DFT results

crystal, space group, system, experiment, method, remark, result
GeAl₂O₄, Ama2, "Si replacing Al, 1 in every 12 substituted", -, HSE, -, "a 8.137 Å; unit-cell edge length b 9.635 Å; c lattice constant 4.983 Å; doped-site bond distance d_avg, averaged over the 4 nearest neighbours 1.628 Å; change in cell volume per atom 0.704 %"
antiperovskite SnSr₃O, -, "S replacing Sn, 1 in every 8 substituted", -, GGA-PBEsol, doubtful, energy of substitution 0.08 eV
Ga₅Mg, C2/m, -, -, GGA-PBEsol, -, formation enthalpy -0.06 eV per atom
Ga₂AuLa, R-3m, "Si replacing Ga, 1 in every 16 substituted", -, HSE, -, energy of substitution 0.10 eV
Sr2SnO4, Cmce, "P substituting for Sn, 16.7% P", "undoped Sr2SnO4 (Cmce): optical gap 4.6 eV (roughly, at an unstated temperature, by optical absorption)", GGA-PBEsol, -, calculated widest DOS gap near the Fermi level EF 2.498 eV; calculated HOMO-LUMO gap 0.000 eV
BiZrHf, I4mm, -, -, GGA-PBEsol, -, second-order elastic constant C13 65.89 GPa; second-order elastic constant C33 190.8 GPa; second-order elastic constant C44 67.18 GPa; ν_VRH 0.277; polycrystalline longitudinal elastic wave velocity vl 3.968 km/s; transverse elastic wave velocity in the polycrystal 2.203 km/s
L12 MnPd3, Pm-3m, "(111) surface, 6.7 Å film", -, HISS, doubtful, electronic density of states near the Fermi level (within about 0.2 eV) 0.366 states/eV per atom; spin polarization around the Fermi energy -15.25 %
LaPtAuSi2, P4/nmm, "(100) surface, 8.6 Å film", -, HISS+SOC, -, electronic density of states near the Fermi level (within about 0.2 eV) 0.414 states/eV per atom
VCo, Pm-3m, "Fe replacing Co, 1 in every 16 substituted", -, r²SCAN, -, energy of substitution 0.54 eV
TiHf₂Se₄Te₂, C2/m, "two-dimensional crystal, 2 layers thick", -, HISS, doubtful, conduction band minimum below the vacuum level 5.03 eV
AlZr₂Mg, I4/mmm, "neutral H interstitial defect, cell size N_atoms = 32", -, HSE, -, electronic density of states near the Fermi level (within about 0.4 eV) 0.646 states/eV per atom
TaIrCu4, F-43m, "neutral Ta-on-Ir antisite, 24-atom cell, from the pure elements", -, MS2, doubtful: it includes the strain energy of another functional's geometry, E_f 1.50 eV
(0001) Ru₃Nb surface, P6₃/mmc, 4.3 Å thick layer, -, rVV10, -, work function 4.92 eV
ZrTe, P-6m2, -, -, vdW-DF3-opt2, -, electronic density of states near the Fermi level (within about 0.4 eV) 0.288 states/eV per atom
Na2SnI2Cl2, Cmmm, -, -, HSE, -, ΔE_mix vs. Cmmm Na₂SnI₄ and Cmmm Na₂SnCl₄ 10.33 meV per atom
(11-20) AlIn₄P₄Sb surface, Cm, 8.4 Å thick layer, -, MACE-MPA-0 (machine-learned potential), -, γ_surf 0.44 J m-2
Sc2MnTiO6, R3, "Bi substituting for Ti, 1 in 4", -, r²SCAN, -, total spin magnetic moment of the cell 19 μ_B; max. atomic spin moment ms 4.206 μ_B
CdHgZn2S4, P-42m, "neutral Hg-on-Zn antisite, 32-atom cell, from the pure elements", -, r²SCAN, -, E_f 1.59 eV
(001) CdRbGeAs₂ surface, P-1, 12.2 Å thick layer, -, PET-MAD-S 1.6 (machine-learned potential), -, γ_surf 0.56 J m-2
(100) ZrCo₂Ge₂ surface, I4/mmm, 7.5 Å thick layer, -, MACE-MPA-0 (machine-learned potential), -, γ_surf 1.92 J m-2
(010) VZnO₃ surface, Cmcm, 10.2 Å thick layer, -, HSEsol, -, conduction band minimum below the vacuum level 3.93 eV
CuLuSrSe₃, Cmcm, "Te replacing Se (5-fold site), 1 in every 18 substituted", -, SOGGA, -, calculated widest DOS gap near the Fermi level EF 0.915 eV; calculated HOMO-LUMO gap 0.915 eV
GdPdIn, P-62m, "(10-10) surface, 13.1 Å film", -, r²SCAN, -, work function 3.32 eV
NbRh5, Cmmm, -, -, r²SCAN, -, electronic density of states near the Fermi level (within about 0.2 eV) 0.750 states/eV per atom